Computed values

The (0001) surface of Pb5Bi2S8 (P-3m1) was studied in r2SCAN+rVV10, where its surface energy equals 0.1 J/m².

Within RPA, on RPBE's structures, the (112) facet of tetragonal TiAl2Si (I4/mmm, #139) (sites: 1) is found to have an adsorption energy of Cl in the RPA of -1.18 eV.

monoclinic YGa3N4 (Cm, #8) was studied in r2SCAN+rVV10, where its bulk modulus equals 161 GPa.

trigonal SrCd2P2 (P-3m1, #164) was studied in HSE06, where its calculated least direct gap equals 1.48 eV and its calculated band gap with spin-orbit coupling equals 1.46 eV. In the lab, it shows a band gap of 1.29 eV (a direct gap, at 298 K, by photoluminescence, on a powder).

monoclinic Ba8Ca8La8Bi7NbO48 (C2/m, #12) was studied in r2SCANh, where its calculated band gap with spin-orbit coupling equals 3.67 eV, its density equals 6.62 g/cm³ and its energy above competing phases equals 14 meV/atom.

rhombohedral ordered Hg0.2Cd0.8S (R3m, #160) was studied in r²SCAN, where its net moment equals 0.0 μB per atom.

The (010) surface of Mn2CoAl2B2 (Cmmm) (slab: large) was studied in learned potential, on a structure that it relaxed and DFT didn't, where its adsorption energy of O by a learned potential, on a structure that it relaxed and DFT didn't equals -1.698 eV.

Within r²SCAN, quaternary Heusler VFeCoAl is found to have a net moment of 0.0 μB per atom.